First-principles data

At the AM05 level, cubic trivanadium silicide shows a volume of 12.5 Å³ per atom. In experiments on it, the volume is 13.03 Å³/atom (diffraction). At the DFT-r2SCAN level, RbBr (rubidium bromide) in Pm$\bar{3}$m, No. 221 (strained +6.75% in shear between [001] and [110]) shows a calculated band gap of 4.83 eV. As measured, unstrained RbBr (rock salt, Fm-3m) has a band gap of 7.2 eV (mostly low-temperature values). At the GFN1-xTB (tight binding) level, HfTi$_{3}$O$_{8}$ in Cmmm, No. 65 (+1% biaxial strain in (001), no Poisson relaxation) shows an energy relative to the unstrained cell of 1.719 meV/atom and a mean in-plane stress, positive in tension of 2.815 GPa. According to PET-MAD-S 1.6 (machine-learned potential), Ti₂WNbRu₄ in Pmmm has a shear modulus (Hill average) of 71.68 GPa and a Young's modulus (Hill average) of 191.5 GPa. At the rigid-ion Morse (force field) level, ZrO$_{2}$ (zirconium oxide) in P4$_{2}$/nmc, No. 137 (-2.25% axial strain in the [110] direction) (remark: doubtful) shows an energy relative to the unstrained cell of 11.46 meV/atom and a uniaxial stress, positive in tension of -14.95 GPa. At the PBE+D3(BJ) level, Al$_{2}$PBr in R3m, No. 160 (remark: doubtful) shows a mean electronic relative permittivity of 9.202 and a long-wavelength refractive index (mean over directions) of 3.034. At the DFT (LDA) level, an isolated sheet of InGaSe$_{2}$ (remark: doubtful) shows an ionization potential of 6.14 eV. At the PET-OMAD-S (machine-learned potential) level, SrAg4AsSb in R3m (-2.4% uniaxial strain along [0001]) shows a volume of 20.9 Å³ per atom.